DFT results

compound	space group	observed	functional	remark	result
tetragonal SnGaAgO$_{4}$	I$\bar{4}$	-	vdW-DF3-opt1	doubtful	directional harmonic mean hole mass ⟨1/m$_{h}$*⟩⁻¹ 2.820 mₑ
orthorhombic TiAgNaRb$_{2}$Se$_{4}$	C222	-	AM05	-	directional harmonic mean hole mass ⟨1/m$_{h}$*⟩⁻¹ 0.945 mₑ; frequency of the highest optical mode at Γ in the computed cell 327.5 cm^-1
half-Heusler YNiBi	F-43m	hole mass = 0.4 m_e (powder, 300 K, density-of-states mass from Seebeck and Hall data)	LDA	doubtful: the gap is so narrow that the bands may be inverted	directional harmonic mean hole mass ⟨1/m$_{h}$*⟩⁻¹ 0.202 mₑ
tetragonal Al$_{2}$InYN$_{4}$	I$\bar{4}$	-	r2SCAN	doubtful	directional harmonic mean hole mass ⟨1/m$_{h}$*⟩⁻¹ 1.350 mₑ
cubic SrTiF$_{6}$ (strontium hexafluorotitanate)	Fm$\bar{3}$m	-	PBEsol	doubtful	directional harmonic mean hole mass ⟨1/m$_{h}$*⟩⁻¹ 6.243 mₑ
monoclinic GaSBr	C2/m	-	rVV10	-	directional harmonic mean hole mass ⟨1/m$_{h}$*⟩⁻¹ 0.735 mₑ; Voigt–Reuss–Hill shear modulus 10.38 GPa; VRH Young's modulus 26.50 GPa; Poisson's ratio from the Hill-averaged bulk and shear moduli 0.276
triclinic Al$_{2}$Au$_{2}$Se$_{3}$S	P1	-	rMS-RPBEl	-	directional harmonic mean hole mass ⟨1/m$_{h}$*⟩⁻¹ 0.440 mₑ; energy of mixing ΔE$_{mix}$ (reference states: AuAlS$_{2}$ and AuAlSe$_{2}$, both in space group C2/c) 8.481 meV atom⁻¹
Sr2OIBr	Ima2	-	LDA	doubtful	directional harmonic mean hole mass ⟨1/m$_{h}$*⟩⁻¹ 1.019 mₑ
tetragonal Ca$_{3}$AsBrCl$_{2}$	P4/mmm	-	PBEsol	-	directional harmonic mean hole mass ⟨1/m$_{h}$*⟩⁻¹ 0.364 mₑ; Voigt–Reuss–Hill shear modulus 26.15 GPa; VRH Young's modulus 64.41 GPa; C11 93.64 GPa; C12 11.27 GPa
monoclinic GaSc$_{5}$N$_{6}$	P2/m	-	TASK	-	directional harmonic mean hole mass ⟨1/m$_{h}$*⟩⁻¹ 0.403 mₑ
rhombohedral Al$_{3}$Ga$_{4}$InSb$_{8}$	R3m	-	r2SCAN	-	directional harmonic mean hole mass ⟨1/m$_{h}$*⟩⁻¹ 0.137 mₑ
SnTiSi2O7	C2	-	PBEsol	-	directional harmonic mean hole mass ⟨1/m$_{h}$*⟩⁻¹ 1.847 mₑ; Voigt–Reuss–Hill shear modulus 69.00 GPa; VRH Young's modulus 176.6 GPa; Poisson's ratio from the Hill-averaged bulk and shear moduli 0.280; longitudinal wave velocity of the polycrystalline aggregate 7.247 km/s
Na2GeBr4	Cmmm	-	r2SCAN	doubtful	directional harmonic mean hole mass ⟨1/m$_{h}$*⟩⁻¹ 1.539 mₑ
cubic LaKSi$_{2}$O$_{6}$	Fm$\bar{3}$m	-	r2SCAN	doubtful	directional harmonic mean hole mass ⟨1/m$_{h}$*⟩⁻¹ 1.000 mₑ
rhombohedral NbTaLi$_{2}$Se$_{6}$	R3	-	SCAN+rVV10	doubtful: the cell isn't fully relaxed	directional harmonic mean hole mass ⟨1/m$_{h}$*⟩⁻¹ 0.658 mₑ; energy of mixing ΔE$_{mix}$ (reference states: LiTaSe$_{3}$ and LiNbSe$_{3}$, both in space group R3c) -0.631 meV atom⁻¹
NaInSTe	Cc	-	r2SCAN+SOC	doubtful	directional harmonic mean hole mass ⟨1/m$_{h}$*⟩⁻¹ 0.609 mₑ